Computed values

MoWTiO8 in P2_1, #4, gap: HSE06, wavelength: 589, thickness: 500
functional: r²SCAN+rVV10 with independent particles and HSE06's gap
polarization-dependent absorption edge shift: 0.31 eV
α at λ = 589 nm: 0.00 per μm
theoretical maximum solar cell efficiency for a film 500 nm thick: 1.7 %
ion-clamped dielectric constant within the independent-particle approximation (IPA): 5.91
V-number: 15.7

post-perovskite Fe2O3 in Cmcm
functional: r²SCAN+U with independent particles and r²SCAN+U's gap
polarization-dependent absorption edge shift: 0.30 eV
ion-clamped dielectric constant within the independent-particle approximation (IPA): 7.56
α at λ = 589 nm: 2.51 per μm
theoretical maximum solar cell efficiency for a film 30 nm thick: 8.2 %
experimental value: Fe2O3 (R-3c): electronic permittivity = 7 (single crystal, in the basal plane, infrared reflectivity)

Sn7Ti6O26 in C2/c, #15, gap: HSE06, wavelength: 589, thickness: 500
functional: r²SCAN with independent particles and HSE06's gap
polarization-dependent absorption edge shift: 0.10 eV
α at λ = 589 nm: 0.00 per μm
theoretical maximum solar cell efficiency for a film 500 nm thick: 0.0 %
ion-clamped dielectric constant within the independent-particle approximation (IPA): 4.57
V-number: 23.5

In3O3F2 in C2/m, #12, gap: G0W0, wavelength: 589, thickness: 500
functional: r²SCAN with independent particles and G0W0's gap
polarization-dependent absorption edge shift: 0.48 eV
α at λ = 589 nm: 0.00 per μm
theoretical maximum solar cell efficiency for a film 500 nm thick: 0.0 %
ion-clamped dielectric constant within the independent-particle approximation (IPA): 3.04
V-number: 28.2